Calculated properties

When Ga3 Ir2 La2 [C2/m] is calculated with HISS+SOC, the computed VBM–CBM gap is 0.0 eV.
As measured, PtO2 (P-3m1) has a band gap of 1.3 eV (film, optical). When β-PtO2 [Pnnm] is calculated with hybrid DFT (HSE06), the computed VBM–CBM gap is 2.0 eV.
We ran DFT (r2SCAN) on Al1 As4 Ga1 In3 Sb1 [Cm] and found that its computed VBM–CBM gap is 0.3 eV.
When the (010) surface of CdSnZnO3 [P21/m] (4.4 Å film) is calculated with TM, the computed VBM–CBM gap is 1.5 eV.
When S3 Te1 Zn4 [Cm] is calculated with B1WC, the computed VBM–CBM gap is 1.2 eV.
We ran DFT (PBEsol) on the (110) surface plane of Co1 Mn1 Ru1 Sn1 [F-43m] (4.3 Å thick layer) and found that its computed VBM–CBM gap is 0.0 eV.
When BaZnO2 [Pna21] is calculated with DFT (PBEsol), the computed VBM–CBM gap is 2.2 eV.
We ran vdW-DF2 on the (001) surface plane of Au2 Ni1 Zn2 [C2/m] (10.6 Å thick layer) and found that its computed VBM–CBM gap is 0.0 eV.
As measured, Br2 Cl2 Cu1 Rb2 (Cmce) has an optical gap of 1.88 eV (powder, called the band gap by the source). We ran DFT (PBEsol) on Br2 Cl2 Cu1 Rb2 [Cmce] (remark: doubtful: the gap is so narrow that the bands may be crossed or inverted) and found that its computed VBM–CBM gap is 0.1 eV.
We ran HSE12s on N2 Zr3 [Immm] and found that its computed VBM–CBM gap is 0.0 eV.
When the (10-10) surface plane of Ga4 Ge2 Sc3 [P-62m] (17.8 Å thick layer) is calculated with HSE12, the computed VBM–CBM gap is 0.0 eV.
We ran GW (G0W0 from PBE) on hexagonal Na3P and found that its computed VBM–CBM gap is 1.0 eV.
When the (100) surface plane of Br2 H1 Tl1 [I4/mcm] (14.7 Å thick layer) is calculated with HISS, the computed VBM–CBM gap is 3.9 eV.
When CN [Pnnm] is calculated with DFT (r2SCAN), the computed VBM–CBM gap is 4.1 eV.
We ran hybrid DFT (HSE06) on Cu2 Hf1 S3 [C2/m] and found that its computed VBM–CBM gap is 1.6 eV.
We ran DFT (r2SCAN) on Al3 Ga1 P4 S12 Se4 [P1] and found that its computed VBM–CBM gap is 2.4 eV.
We ran hybrid DFT (HSE06) on the (100) surface plane of Cd4 S1 Se2 Te1 [I-42m] (12.2 Å thick layer) (remark: doubtful: the cell's symmetry or starting geometry may have kept it from a lower structure) and found that its computed VBM–CBM gap is 1.1 eV.
When Mg1 Pb1 Se5 Sn3 [Cm] is calculated with SCAN+rVV10, the computed VBM–CBM gap is 0.2 eV.
When FePSe [P21/c] is calculated with hybrid DFT (HSE06), the computed VBM–CBM gap is 0.9 eV.
We ran DFT (r2SCAN) on Mo5 Ta2 [I4/mmm] and found that its computed VBM–CBM gap is 0.0 eV.
We ran hybrid DFT (HSE06) on the (101) surface plane of Al1 Sb2 Ti5 [I4/mcm] (6.9 Å thick layer) and found that its computed VBM–CBM gap is 0.0 eV.
We ran hybrid DFT (HSE06) on the (110) surface plane of Ca1 In4 Ni1 [Cmcm] (4.2 Å thick layer) and found that its computed VBM–CBM gap is 0.0 eV.
We ran HISS on the (100) surface plane of In1 Pt4 [I4/m] (9.4 Å thick layer) and found that its computed VBM–CBM gap is 0.0 eV.
When a thin film exposing the (10-11) face of C1 Y2 (t ≈ 9 Å, outermost Y atoms replaced with Sc) is calculated with DFT (r2SCAN), the computed VBM–CBM gap is 0.0 eV.
We ran OFR2 on Ca2 Mg3 Y1 [P4/mmm] and found that its computed VBM–CBM gap is 0.0 eV.
We ran hybrid DFT (HSE06) on the (0001) surface plane of Cu2 Mg1 Zn4 [R-3m] (18.5 Å thick layer) and found that its computed VBM–CBM gap is 0.0 eV.
We ran GW (G0W0 from r²SCAN) on Au2 Ba1 S4 Sn1 [I222] and found that its computed VBM–CBM gap is 2.1 eV.
When the (100) surface plane of Ag8 In2 Mg1 [C2/m] (21.5 Å thick layer) is calculated with DFT (PBEsol), the computed VBM–CBM gap is 0.0 eV.
We ran hybrid DFT (HSE06) on the (001) surface of Ni2Al5 [C2/c] (13.2 Å film) and found that its computed VBM–CBM gap is 0.0 eV.
Experiment gives bulk La1 Rh2 (Fd-3m) a band gap of 0 eV (a metal, no gap). We ran rev-vdW-DF2 on the (10-10) surface plane of La1 Rh2 [P6_3/mmc] (4.6 Å thick layer) and found that its computed VBM–CBM gap is 0.0 eV.
We ran hybrid DFT (HSE06) on the (001) surface of Ba2TaO4 [I4/mmm] (13.3 Å film) and found that its computed VBM–CBM gap is 0.0 eV.
When orthorhombic perovskite BiInO3 [Pna2_1] is calculated with hybrid DFT (HSE06), the computed VBM–CBM gap is 4.2 eV.